Th3P4-type La3Te4 by r²SCAN+rVV10 (remark: metallic, and in good metals electrons carry most of the heat) => Debye mean of the sound speeds 2.14 km/s, highest sound speed in any direction 3.78 km/s, lowest sound speed in any direction 1.80 km/s, acoustic impedance of a polycrystal 24.9 MRayl, least lattice thermal conductivity at 300 K by Cahill's model 0.40 W/(m K)
SrNiAsH2 in P-6m2 by r2SCAN meta-GGA => resistivity at 300 K of a square wire 8 nm wide in r2SCAN 33.1 μΩ cm
C4H4O2N4 in Fmmm, no. 69 by the Bethe-Salpeter equation (on r²SCAN's bands) => binding energy of the lowest singlet exciton by the Bethe-Salpeter equation 1.230 eV, splitting between the lowest singlet and triplet excitons 1232.2 meV
SnS2 in I41/amd, no. 141 by HSE06 hybrid DFT => calculated band gap 1.55 eV [lab value: SnS2 (P-3m1): band gap 2.31 eV]
Ni3InGa2 in P6/mmm, no. 191 by r2SCAN meta-GGA => phonon-limited resistivity at 300 K along the best direction in r2SCAN 3.78 μΩ cm, ratio of the highest to the lowest resistivity by direction in r2SCAN 7.32, phonon-limited resistivity at 77 K by Ziman's formula in r2SCAN 1.42 μΩ cm, rise of the phonon-limited resistivity with temperature at 300 K in r2SCAN 0.36 % per K, Drude lifetime of the electrons at 300 K 18.1 fs, plasma energy in r2SCAN 5.51 eV
NaBa3S3Br in R3m by vdW-DF-cx => density 3.83 g/cm³, energy above competing phases 76 meV/atom
K2O in Pnma, no. 62 by r²SCAN with independent particles and HSE06's gap, at 589 nm => birefringence at 589 nm, if that lies below the direct gap 0.019, refractive index at 589 nm, if that lies below the direct gap 1.76
ThP in Fm-3m by r2SCAN meta-GGA => volume 25.3 Å³ per atom [lab value: volume 24.80 Å³/atom (diffraction)]